- Na2Bi2O2SSe [Cmm2], Cmm2-ordered: SCAN+rVV10 computed band gap 1.27 eV
- InAl3As4 [Pmm2]: r²SCAN computed band gap 1.69 eV
- In8P3Sb5 [C222]: HSE06 density of states within about 0.4 eV of the Fermi level 0.355 states/eV per atom
- SiW2AlC2 [P63/mmc]: SevenNet-l3i5 (machine-learned potential) formation energy 0.32 eV/atom
- TiWN [P4/nmm]: rVV10 density of states within about 0.2 eV of the Fermi level 0.684 states/eV per atom
- NiCoSe3 [Cmc21]: PET-OMat-S (machine-learned potential) volume 16.9 Å³/atom
- Cs2NaVI6 [P-3m1], +4.5% shear strain between [1-100] and [0001]: MS2 net magnetic moment 0.20 μB/atom
- PtSCl2 [P-1], +2.4% biaxial strain in the (100) plane, other dimensions held: r²SCAN+rVV10 mean distance to the nearest neighbour 2.200 Å, shortest distance from Cl to its first shell of neighbours 2.078 Å, longest distance from Cl to its first shell of neighbours 2.401 Å
- Ba2OsBiO6 [R-3]: LDA volume 14.9 Å³/atom
- hexagonal tungstia [P6/mmm], +2% equibiaxial strain in (11-20): HSE06 (remark: doubtful) hole mass (harmonic mean over directions) 1.834 m_e
- Mg2RuCu [P4/mmm], +2% equibiaxial strain in (110): PET-OMat-S (machine-learned potential) volume 15.5 Å³/atom
- CsCuSe [P63/mmc]: GGA-PBEsol extinction coefficient at 193 nm 1.515
- CdHg3Mg4S2Se6 [Cm], ε_[010] = -2%, uniaxial: GGA-PBEsol computed band gap 0.22 eV
- RbNbS3 [Amm2]: HSE06 computed band gap 0.65 eV
- C16H2Br2F10N4 [P-1]: PET-OMat-S+D3(BJ) (machine-learned potential) volume 12.8 Å³/atom; vs experiment: volume 12.45 Å³/atom (100 K, diffraction)
- KHfS2 [R-3m]: GGA-PBEsol bulk modulus 65 GPa
- Al8P5As3 [Pm]: r²SCAN volume 21.4 Å³/atom
- KMnCl3 (potassium manganese trichloride) [Pm-3m], at p = 1 GPa: r²SCAN net magnetic moment 0.00 μB/atom
- Fe2Cr3O12 [P21/c]: r²SCAN (remark: not the ground state) lowest optical phonon at the zone centre (negative if imaginary) 55.83 cm⁻¹
- Mg3WPd12 [P4/mmm], at p = 12 GPa: LDA density of states within about 0.4 eV of the Fermi level 0.688 states/eV per atom
- ScRhGe [P-62m], ε_[11-20] = -0.8%, uniaxial: HISS volume 16.1 Å³/atom
- GaVO4 [Pnc2], on the lattice of GaNbO4: HSE06 computed smallest direct gap 3.176 eV
- C5H3Cl2HgI2N [C2/c]: rVV10 formation energy -0.21 eV/atom
- LuTiZr6 [P-6m2]: SCAN+rVV10 (remark: doubtful: it includes the strain energy of another functional's geometry) formation energy 0.03 eV/atom
- Li2CaPbCl6 [R3], ε_[0001] = -1.5%, uniaxial: r²SCAN mean electron effective mass 1.07 m_e
- HgMg2S2Te [P3m1]: PET-OMAD-S (machine-learned potential) elastic constant C44 8.96 GPa, Poisson's ratio (Hill average) 0.380, longitudinal speed of sound in a polycrystal 3.702 km/s, transverse speed of sound in a polycrystal 1.629 km/s, elastic Debye temperature 183.7 K
- Sb2AsS2 [C2/m], +1.5% biaxial strain in the (001) plane: HSE06+D3 computed band gap 0.56 eV
- ScRu2 [Fd-3m]: HISS volume 15.9 Å³/atom
- Ba2MnP2O8 [C2/m], +1.6% equibiaxial strain in (001): GGA-PBEsol volume 16.5 Å³/atom; vs experiment: unstrained Ba2MnP2O8 (P21/c): volume 14.89 Å³/atom (diffraction)
- Al2GeSe [I-42d], -0.8% equibiaxial strain in (001): optB88-vdW volume 24.7 Å³/atom
- Fe2Ru9Zn [P4/mmm]: GGA-PBEsol net magnetic moment 0.06 μB/atom
- elpasolite Cs2NaSmCl6, at p = 8 GPa: MACE-MPA-0 (machine-learned potential) volume 26.4 Å³/atom